DFT results

PET-OMat-S (machine-learned potential) predicts that monoclinic HfO4V (No. 14) has a volume of 11.5 Å³/atom.
Measurements on B2Zr (P6/mmm) find a volume of 10.18 Å³/atom (diffraction). PET-OMAD-S (machine-learned potential) gives AlB2-type B2Zr a volume of 10.1 Å³/atom.
Experimentally, HLiS (Pmc21) has a volume of 15.81 Å³/atom (diffraction). SevenNet-0 (machine-learned potential) predicts that orthorhombic HLiS (No. 26) has a volume of 16.1 Å³/atom.
DFT-PBEsol gives cubic GeLi3 (No. 225) (remark: doubtful) a volume of 14.9 Å³/atom.
SevenNet-l3i5 (machine-learned potential) gives monoclinic Ge3N8Si2Sn (No. 6) (+3.6% biaxial strain in the (001) plane) a volume of 13.2 Å³/atom.
DFT-r2SCAN gives AlB2 (P6/mmm) (-4.5% biaxial strain in the (0001) plane) a volume of 7.8 Å³/atom.
Experiment gives unstrained Ag2O (Pn-3m) a volume of 17.50 Å³/atom (diffraction). DFT-PBE predicts that cubic Ag2O (Pn-3m) (+1.6% uniaxial strain along [110]) has a volume of 18.5 Å³/atom.
rVV10 gives trigonal GeSbScSe5Sn (No. 156) (+1% biaxial strain in the (0001) plane) a volume of 26.5 Å³/atom.